First-principles data

hexagonal Ge2SiTa3Zr3 in P-6 by PET-OMAD-S (machine-learned potential) → volume 18 Å^3/atom
trigonal Cd2KNaSb2 in P-3m1 by r2SCAN → volume 30 Å^3/atom
Sr2CaSnTe4 in P2/m by HSE06 → volume 35 Å^3/atom
rhombohedral Al4PtSi in R-3m by MACE-MPA-0 (machine-learned potential) → volume 18 Å^3/atom
monoclinic Br2CdI4InRb in C2 by MACE-MPA-0+D3(BJ) (machine-learned potential) → volume 41 Å^3/atom
orthorhombic Ag2CaPd2Sr in Imm2 by HSE06 → volume 21 Å^3/atom
tetragonal Mg2STe in I-42d by PET-OMAD-S (machine-learned potential) → volume 27 Å^3/atom
tetragonal potassium tantalate in P4mm by r²SCAN-L → volume 13 Å^3/atom [observed: KTaO3 (Pm-3m): volume = 12.69 Å³/atom (298 K, diffraction)]
orthorhombic Co3Fe2Ir7 in Cmmm by r2SCAN → volume 13 Å^3/atom
Ce3SnS8 in Pm-3m by r2SCAN → volume 23 Å^3/atom
cubic FeGaMnMo in F-43m by MACE-MPA-0 (machine-learned potential) → volume 13 Å^3/atom
trigonal Ag2BaFeO8V2 in P-3m1 by MACE-MPA-0 (machine-learned potential) → volume 15 Å^3/atom
monoclinic Al2BGa2P5 in Cm by GFN1-xTB (tight binding) → volume 20 Å^3/atom
orthorhombic BaLaSi2 in Cmcm by PET-MAD-S 1.6 (machine-learned potential) → volume 29 Å^3/atom
orthorhombic Cu2La3Sn2 in Immm by MACE-MPA-0 (machine-learned potential) → volume 28 Å^3/atom
SnAs4S7 in Cm by PBEsol → volume 22 Å^3/atom
triclinic MgSnTaZn in P-1 by HSE06 → volume 18 Å^3/atom
tetragonal As3Ga5Sb2 in I-4m2 by r2SCAN → volume 25 Å^3/atom
tetragonal GeSiSn2 in I-42d by r2SCAN → volume 28 Å^3/atom
cristobalite-type germanium dioxide in P41212 by r2SCAN → volume 15 Å^3/atom [observed: GeO2 (P42/mnm): volume = 9.23 Å³/atom (diffraction)]
HfAu8 in I4/mmm by PBEsol → volume 17 Å^3/atom
rhombohedral Ca2Ga2SrZn2 in R-3m by PET-OMAD-S (machine-learned potential) → volume 25 Å^3/atom
orthorhombic Co2Ga3Sc in Cmcm by PBEsol → volume 14 Å^3/atom
orthorhombic AsLa2N2Ni4P in Amm2 by PBEsol → volume 14 Å^3/atom
Ru in Fm-3m by EAM (force field) → volume 14 Å^3/atom [observed: Ru (P63/mmc): volume = 13.57 Å³/atom (diffraction)]
orthorhombic As3Ga5Se3 in Pmm2 by LDA → volume 23 Å^3/atom
monoclinic Cu2PdPt8 in C2/m by EAM (force field) → volume 14 Å^3/atom
monoclinic GeN4SnZn2 in Pc by PBEsol → volume 12 Å^3/atom
W3TeO12 in R-3 by r2SCAN (remark: doubtful: two programs disagree under PBEsol) → volume 13 Å^3/atom
wurtzite-derived Mg2N3Sb in Cmc21 by PET-OMat-S (machine-learned potential) → volume 14 Å^3/atom
rhombohedral PS3Zn in R-3 by rVV10 → volume 20 Å^3/atom
Ni2SiGe in P21 by PET-OMat-S (machine-learned potential) → volume 12 Å^3/atom